WC run on In3NAs2 (Imm2), (100) surface, 6.0 Å film finished: specific surface energy = 0.67 J/m²
LDA+U run on TiHf2O6 (C222), silver substituting for hafnium (Ag_Hf), 12.5% Ag doping finished: theoretical largest gap near E_F = 2.387 eV, theoretical energy gap between occupied and unoccupied states = 0.000 eV
r²SCAN+rVV10 run on Ca2TiSnO6 (R3) finished: atomic volume = 12.7 Å3/atom
MACE-MPA-0 (machine-learned potential) run on Sc4AlInN6 (C2), C substituting for N (site 1 of 3), 1 in 24 finished: energy of substitution = 2.99 eV
DFT-PBEsol run on Cd2Zn2S3Te (P3m1), (11-20)-oriented surface, film 8.1 angstroms in thickness finished: CBM depth below vacuum = 3.91 eV
DFT-PBEsol run on rock-salt SnTe (Fm-3m), (001) surface, 9.4 Å film finished: theoretical direct band gap = 0.194 eV; vs measured: bulk SnTe (NaCl type, Fm-3m): band gap 0.18 eV (300 K)
optB86b-vdW run on MoReS2Te2 (Cm), 2D sheet, 1L nanosheet (remark: doubtful: it includes the strain energy of another functional's geometry) finished: heat of formation = -0.25 eV atom⁻¹
DFT-PBEsol run on Na6MnTe4 (P63mc), antimony substituting for tellurium (Sb_Te) (7-fold site), 6.25% Sb doping finished: total magnetization of the cell = 19 μ_B, largest local spin magnetic moment μ_spin = 3.988 μ_B
DFT-PBEsol run on CaN2 (I4/mmm), (100)-oriented surface, film 8.9 angstroms in thickness finished: WF = 2.56 eV
PBEsol0 run on beta-HgS (F-43m) finished: theoretical bandgap energy = 0.62 eV; vs measured: HgS (F-43m): optical gap 0.54 eV (film, absorption edge from transmission and reflection)
r²SCAN+rVV10 run on Hf2Zr3N5 (C2/m) finished: average DOS within approximately ±0.4 eV of the Fermi level = 0.307 states/eV per atom
DFT-PBEsol run on WMo (Cmme) finished: average DOS within approximately ±0.2 eV of the Fermi level = 0.547 states/eV per atom, avg. Fermi velocity v_F = 7.403 10⁵ m/s
DFT-PBEsol run on BC15, 2D sheet, pair in the close arrangement finished: ionization potential (IP) = 5.29 eV
DFT (LDA) run on GaAlP2 (P3m1), (11-20)-oriented surface, film 3.8 angstroms in thickness (remark: doubtful: it includes the strain energy of another functional's geometry) finished: specific surface energy = 0.82 J/m²
DFT-r2SCAN run on HfZrTi2N2 (Cmmm), neutral zirconium vacancy (V_Zr), 24-atom supercell finished: average displacement of first-nearest-neighbor atoms away from the defect site = 0.033 Å, maximum host-atom displacement = 0.093 Å
PET-OMAD-S (machine-learned potential) run on CSi3 (P3m1), (11-20) surface, 5.1 Å film finished: specific surface energy = 1.01 J/m²
DFT-PBEsol run on Ta3Si5Ge (C2) finished: heat of formation = -0.52 eV atom⁻¹
SCAN run on Ag2Ti3TeP6O24 (R3) (remark: doubtful: it includes the strain energy of another functional's geometry) finished: heat of formation = -2.43 eV atom⁻¹
DFT-r2SCAN run on BiSbSeTe2 (R3m) (remark: doubtful: it includes the strain energy of another functional's geometry) finished: heat of formation = -0.24 eV atom⁻¹
DFT (LDA) run on Ni2Cl3Br (C2/m) finished: largest local spin magnetic moment μ_spin = 1.375 μ_B
DFT-r2SCAN run on MgZnSi2O6 (R3), indium substituting for silicon (In_Si) (site 1 of 2), 1 out of 8 finished: energy of substitution = 6.84 eV
DFT-PBEsol run on Ti3Cr2N5 (C2/m), (100)-oriented surface, film 8.4 angstroms in thickness finished: specific surface energy = 2.61 J/m²
DFT-PBE run on Nb2CN (P4/mmm) finished: ρ = 7.979 g/cc, mean nearest-neighbour distance = 2.223 Å, average distance d_avg from C to the 6 nearest atoms = 2.225 Å, average distance d_avg from N to the 6 nearest atoms = 2.225 Å
RPBE run on In2GaSb3Te9, 2D sheet finished: theoretical bandgap energy = 0.19 eV